First-principles data

Q: What does PBE+D3(BJ) give for WMoO4 [P-6m2] (+2% biaxial strain in the (0001) plane)?
A: The lattice strain perpendicular to the (0001) planes is -0.657 %.

Task: estimate the PBE result for hydrophilite (calcium chloride) (+2.4% biaxial strain in the (010) plane, other dimensions held).
Answer: ⟨dNN⟩ 2.801 Å, shortest center-to-vertex distance in the Cl coordination polyhedron 2.801 Å and distance from chlorine to the furthest atom in its first coordination sphere 2.820 Å

Q: What does PBE give for 8H-zinc sulfide [P63mc] (-1% biaxial strain in the (10-10) plane)?
A: The mean atomic volume is 19.9 A^3/atom.
Experimentally, unstrained ZnS (8-layer polytype, P63mc) has a volume of 19.71 Å³/atom (diffraction).

Q: What does PW91 give for InN4Sc2Y [I-4m2]?
A: The calculated band gap is 0.71 eV.

Task: estimate the MACE-MPA-0 (machine-learned potential) result for HgOSeZn [P3m1].
Answer: ΔHf -0.48 eV/atom

Task: estimate the PBEsol result for LiPt2Zr [Fm-3m].
Answer: density of states within about 0.2 eV of the Fermi energy 0.474 states/eV per atom and average electron speed at the Fermi level 7.508 10⁵ m/s

Task: estimate the rVV10 result for diamond (carbon).
Answer: bulk modulus K 423 GPa
As measured, it has a bulk modulus of 442 GPa (diamond).

Task: estimate the LAK result for Fe7Ni [P-6m2].
Answer: calculated band gap 0.00 eV

Task: estimate the PBEsol result for orthorhombic lanthanum dititanate [Cmc21] (-1.5% biaxial strain in the (010) plane).
Answer: lowest optical phonon frequency at Γ (imaginary shown as negative) 41.24 1/cm

Task: estimate the revPBE result for cubic ClCsO4 (+2.4% biaxial strain in the (111) plane).
Answer: lowest optical phonon frequency at Γ (imaginary shown as negative) 22.33 1/cm

Task: estimate the PBE result for K3PBr6 [Fm-3m] (at 1 GPa).
Answer: mean atomic volume 34.7 A^3/atom

Q: What does HSE06 give for CrN2Nb [R-3m]?
A: The largest local spin magnetic moment μ_spin is 2.281 μ_B.

Task: estimate the PBEsol result for TlRbAu2O4 [Amm2].
Answer: electron band mass 0.89 m_0

Task: estimate the PBE result for Bi2VAsO8 [I-4] (+0.8% biaxial strain in the (110) plane).
Answer: calculated band gap 2.36 eV

Q: What does PBEsol give for Br3Cl3Cs2Sn2 [Pmm2]?
A: The mean atomic volume is 35.9 A^3/atom.

Task: estimate the LDA (VWN) result for Ga4SSe2Te [P3m1] (-3.6% biaxial strain in the (0001) plane) (remark: doubtful: the gap is so narrow that the bands may be crossed or inverted).
Answer: calculated lowest direct bandgap 0.305 eV

Task: estimate the r2SCAN result for Ge6Si5Sn [P3m1] (+3% biaxial strain in the (0001) plane, other dimensions held).
Answer: strain energy 23.64 meV/atom and average in-plane stress (σxx + σyy)/2 (tensile > 0) 5.235 GPa

Task: estimate the WC result for AlB2-type YB2 [P6/mmm].
Answer: density of states within about 0.2 eV of the Fermi energy 0.328 states/eV per atom and average electron speed at the Fermi level 6.007 10⁵ m/s

Q: What does LAK give for AsW [I41md]?
A: The density of states within about 0.2 eV of the Fermi energy is 0.539 states/eV per atom and the average electron speed at the Fermi level is 4.638 10⁵ m/s.

Q: What does HSE06@PBE give for SnSi7C8 [Pm] (-0.75% biaxial strain in the (001) plane)?
A: The calculated lowest direct bandgap is 2.442 eV.

Task: estimate the PBE result for sodium bromide [P63/mmc] (started as wurtzite).
Answer: Hill-averaged shear modulus GH 4.43 GPa, Hill-averaged Young's modulus 12.13 GPa, energy per atom referenced to the CsCl-type structure -122.8 meV/atom and ν (Hill average) 0.368
Measurements on NaBr (cubic, Fm-3m) find a Young's modulus of 28 GPa (293 K, polycrystal average from single-crystal data) and a Poisson's ratio of 0.26 (polycrystal, 293 K). Measurements on NaBr (rock salt, Fm-3m) find a shear modulus of 11.91 GPa (298 K, Hill average of single-crystal elastic constants, ultrasonic pulse).

Task: estimate the revTPSS result for CaMn2O4 [C2/c].
Answer: hole conductivity effective mass (directional harmonic mean) 1.951 m_0 and largest local spin magnetic moment μ_spin 3.561 μ_B
Experiment gives CaMn2O4 (orthorhombic, Pbcm) an ordered moment of 3.6 μB (for Mn, 4.2 K).

Task: estimate the HSE06@PBE result for As5GaSr6 [P63/mcm].
Answer: calculated lowest direct bandgap 1.481 eV

Q: What does MACE-MPA-0 (machine-learned potential) give for BaNb3O9Sr2 [P4/mmm] (remark: without LO-TO splitting)?
A: The highest phonon wavenumber at q = 0 (without LO–TO splitting) is 560 1/cm.